Calculated properties

formula  symmetry  case  observed  method  result
TiMo$_{2}$SnSe$_{8}$  C2/m  uniaxial strain ∥ [001]: -2%  -  PBE  density of states within about 0.4 eV of the Fermi level 0.500 states/eV per atom
AlCu$_{2}$InO$_{4}$  P$\bar{3}$m1  in the ScCu$_{2}$InO$_{4}$ lattice  -  r²SCAN+D3(BJ)  calculated smallest direct gap 1.564 eV
2H-SiC  P63mc  started as wurtzite  -  PET-MAD-S 1.6 (machine-learned potential)  energy relative to the R3m structure 10.88 meV/atom
ordered Ge$_{0.5}$Si$_{0.5}$O$_{2}$  C222$_{1}$  +2% (001) biaxial strain  -  revPBE+D3  energy relative to the unstrained cell 2.287 meV/atom; mean in-plane stress, positive in tension 1.341 GPa
rock-salt LuTe  Fm-3m  -  -  PBEsol  density of states within about 0.2 eV of the Fermi level 0.545 states/eV per atom; mean Fermi velocity 8.215 10⁵ m/s; shear modulus (Hill average) 21.42 GPa; Young's modulus (Hill average) 58.69 GPa; elastic constant C11 194.0 GPa; elastic constant C12 15.90 GPa
Bi2WO6  Aea2  +0.8% uniaxial strain along [001]  -  PBEsol  energy relative to the unstrained cell 0.313 meV/atom; uniaxial stress, positive in tension 1.111 GPa
bromellite (BeO)  -  -  -  r²SCAN  hole mass (harmonic mean over directions) 1.043 m_e
beta-Li3N  P63/mmc  +1.5% biaxial strain in the (10-10) plane  unstrained Li3N (P6/mmm): volume = 11.36 Å³/atom (diffraction)  MACE-MPA-0 (machine-learned potential)  volume 9 Å³ per atom